DFT results

compound & space group & system & method & remark & result & lab value \\
\hline
half-Heusler NiMnSb(110) slab & F4̄3m & 4.2 Å slab & GGA-PBE & - & average distance from each atom to its closest neighbor 2.433 Å; vertical distance between the film's topmost and bottommost nuclei 2.354 Å; minimum nearest-neighbour distance 2.373 Å & - \\
LiI (lithium iodide) & Fm3̄m & (110) facet, 4.2 Å slab & GGA-PBEsol & - & average distance from each atom to its closest neighbor 2.686 Å; vertical distance between the film's topmost and bottommost nuclei 2.432 Å; minimum nearest-neighbour distance 2.686 Å & - \\
HfTiN₂(110) slab & P4/mmm & 8.8 Å slab & GGA-PBE & - & calculated band gap 0.00 eV & - \\
HfZrN & Cmmm & - & r²SCAN & - & lattice parameter along the a axis 7.527 Å; unit cell dimension b 7.666 Å; lattice parameter c 3.276 Å; density 9.970 g/cm3; average distance from each atom to its closest neighbor 2.243 Å; minimum nearest-neighbour distance 2.228 Å & - \\
SnSi2Ge3 & I-4m2 & (100) surface, 8.2 Å film, hydrogen-capped & GGA-PBEsol & - & VBM depth below vacuum 4.38 eV & - \\
Mo9B5P & Cmmm & close pair & r²SCAN & - & average DOS within approximately ±0.4 eV of the Fermi level 0.538 states/eV per atom; pair interaction energy (negative = attractive) -0.022 eV & - \\
Cd₃Br₄Cl₂ & P1̄ & 2D form, 1 ML & r²SCAN+D3(BJ) & - & average distance from each atom to its closest neighbor 2.713 Å; distance between the outermost atomic planes 3.196 Å; lattice parameter along the a axis 6.811 Å; unit cell dimension b 11.79 Å & - \\
Zn₂SeTe(112̄0) slab & R3m & 6.2 Å slab & r²SCAN & - & conduction band minimum below the vacuum level 3.56 eV & - \\
Li₂GaAlO₄ & C222₁ & Ti_{Al} defect, dopant: Ti, 25% & GGA-PBEsol & doubtful & total spin magnetic moment of the cell 0.926 Bohr magnetons & - \\
delta-AuSn & P63/mmc & - & GGA-PBEsol & doubtful: it includes the strain energy of another functional's geometry & formation energy from the elements -0.20 eV/atom & formation enthalpy = -30.5 kJ/mol, or -0.158 eV per atom (at 273 K, by metal solution calorimetry) \\
GaBP₂ & R3m & - & GGA-PBEsol & - & formation energy from the elements -0.16 eV/atom & - \\
KAgBr₂(101̄0) slab & P3̄m1 & 11.0 Å slab & HSE06@PBE & - & VBM depth below vacuum 6.41 eV & - \\
Al₃GaAs₄ & P4̄3m & - & MACE-MPA-0 (machine-learned potential) & - & volume per atom 23.5 Å3/atom & - \\
CO₂ (carbon dioxide) & P3₁21 & Al_{C} defect, site fraction 1/18 & GGA-PBEsol & - & total spin magnetic moment of the cell 0.996 Bohr magnetons; largest atomic spin magnetic moment 0.053 Bohr magnetons & - \\
PtTe & R3̄m & - & SCAN & - & average DOS within approximately ±0.4 eV of the Fermi level 0.425 states/eV per atom & - \\
KRb3Ni2O4 & Amm2 & - & GGA-PBE & - & largest atomic spin magnetic moment 1.181 Bohr magnetons & - \\
InAlPAs(112̄0) slab & R3m & 10.1 Å slab & PBE+rVV10L & - & conduction band minimum below the vacuum level 4.36 eV & - \\
MgYAg & P31m & Au_{Ag} defect (9-fold site), site fraction 1/9 & r²SCAN & - & lattice parameter along the a axis 7.615 Å; lattice parameter c 4.188 Å; average distance from the impurity site to the 9 nearest atoms 3.017 Å; lattice volume change on a per-atom basis -0.427 % & - \\
Na₂AgIn₃S₆(010) slab & C2/m & 17.0 Å slab & GGA-PBEsol & - & surface energy 0.52 J/m^2 & - \\
Mo2CoS4 & C2/m & (001) surface, 16.1 Å film & GGA-PBE & - & work function Φ 5.01 eV & - \\
LiMgFe₄O₈ & F4̄3m & - & GGA-PBEsol & not the ground state; doubtful: the run may have ended in a false, metastable or unconverged electronic or spin state & formation energy from the elements -1.53 eV/atom & - \\
PbSe (lead selenide) & - & (001)-cut slab, ~9 Å thick, outermost Pb replaced by Ba & HSE & - & conduction band minimum below the vacuum level 2.24 eV & - \\
AlN (aluminum nitride) & - & (101̄0) facet, 8.1 Å slab & HSEsol & - & calculated minimum direct band gap 3.764 eV & bulk AlN (hexagonal, P63mc): band gap = 6.0 eV \\
rhombohedral lithium niobate(112̄0) slab & R3c & 5.1 Å slab & DFT-LDA & - & VBM depth below vacuum 6.52 eV & - \\
ilmenite-type zinc metatitanate & - & V_{Ti}⁰ defect, 40-atom supercell, referenced to the pure elements & GGA-PBE & doubtful: it includes the strain energy of another functional's geometry & formation energy 13.88 eV & - \\
Sb4S3Te3 & - & neutral Te vacancy (6-fold site) in a sheet, 20-atom cell, from the pure elements & PET-MAD-S 1.6+D3(BJ) (machine-learned potential) & - & formation energy 1.27 eV & - \\
In₆Al & C2/m & - & r²SCAN & doubtful: it relaxed to a cell whose proportions differ from the given one's by over 8% & formation energy from the elements 0.07 eV/atom & - \\
Sb2ScFeO6 & R3m & - & SCAN & not the ground state; doubtful & electron effective mass 3.09 mₑ & - \\
LuSc₃Ga₂Al₂O₁₂ & R3 & - & GGA-PBE & - & incompressibility 165 GPa & - \\
Y2ScAlO6 & R-3 & neutral Al vacancy, 40-atom cell, from the pure elements & MACE-MPA-0 (machine-learned potential) & - & formation energy 11.09 eV & - \\
InAlSbAs & P3m1 & V_{Al}⁰ defect (next to 4 As), 36 atoms per supercell & PBE0 & doubtful & total spin magnetic moment of the cell 1 Bohr magnetons & - \\
antimonselite (antimony selenide) & - & 2D form, number of layers: 2 & DFT-LDA & - & cleaving energy 0.37 J/m^2 & - \\